* Ag3Cl5 [C2/m], +1% uniaxial strain along [010]: PBEsol average volume per atom 23.7 Å³ per atom
* 9R-BaSiO₃: CHGNet 0.3.0 (machine-learned potential) average volume per atom 12.3 Å³ per atom
* NaCuZrS₃ [Cmcm]: SevenNet-0 (machine-learned potential) average volume per atom 19.9 Å³ per atom
* C₁₈H₁₀F₃NO₆S₄ [P1̄]: PET-OMat-S+D3(BJ) (machine-learned potential) average volume per atom 11.7 Å³ per atom [experiment: volume = 11.74 Å³/atom (300 K, diffraction)]
* PtIr2Si2 [P-3m1]: HSE06 average volume per atom 14.4 Å³ per atom
* Al₆NP₄As [P3m1], P = 4 GPa: GFN1-xTB (tight binding) average volume per atom 19.0 Å³ per atom
* Na2CdSiSe4 [I-42m]: PBEsol average volume per atom 27.7 Å³ per atom
* pyrite-type SiO₂: HSE06 average volume per atom 7.2 Å³ per atom [experiment: SiO2 (P3221): volume = 12.58 Å³/atom (298 K, diffraction)]
* ordered Zn₀.₅Hg₀.₅S₀.₅Se₀.₅ [P3m1], biaxially strained by -1.5% in the (101̄0) plane: Stillinger-Weber (force field) average volume per atom 23.6 Å³ per atom
* Pd₃Cu₃Au₂ [Cmmm]: EAM (force field) average volume per atom 14.3 Å³ per atom
* V5OsSi2 [P-4m2]: PET-OMat-S (machine-learned potential) average volume per atom 13.0 Å³ per atom
* TaTi₃Si₂ [Fmm2]: PET-OMat-S (machine-learned potential) average volume per atom 15.7 Å³ per atom
* Al₃BN₄ [R3m]: HSE06 average volume per atom 9.3 Å³ per atom
* Ruddlesden–Popper Li₂SrNb₂O₇ [I4/mmm]: WC average volume per atom 11.8 Å³ per atom [experiment: volume = 11.76 Å³/atom (diffraction)]
* ScSb [P2₁3]: PET-OMat-S (machine-learned potential) average volume per atom 23.6 Å³ per atom [experiment: ScSb (Fm-3m): volume = 25.05 Å³/atom (diffraction)]
* ordered Ga₀.₆Al₀.₄As [I4̄m2], biaxially strained by -1% in the (001) plane: GFN1-xTB (tight binding) average volume per atom 22.9 Å³ per atom